Formula  Space group  Functional  Remark  Volume [Å³/atom]  experiment
AlBi₂In  R-3m, no. 166  GGA-PBE  -  29.2  -
AlInO₆Sc₂  R3, no. 146  SevenNet-l3i5 (machine-learned potential)  -  11.3  -
Ga₃KNa  I4/mmm, no. 139  r²SCAN  -  25.4  -
KYCdN2  P-4m2  GGA-PBEsol  -  21.9  -
Ag₃CuI₄  P-43m, no. 215  GFN1-xTB (tight binding)  -  34.3  -
NiO  Fm-3m  DFT-LDA  doubtful  8.3  volume = 9.12 Å³/atom (diffraction)
cubic SrTiO3  Pm-3m  GGA-PBEsol  -  11.8  volume = 11.91 Å³/atom (diffraction)
Al₃AsGa₂InP₅  Cm, no. 8  GFN1-xTB (tight binding)  -  22.4  -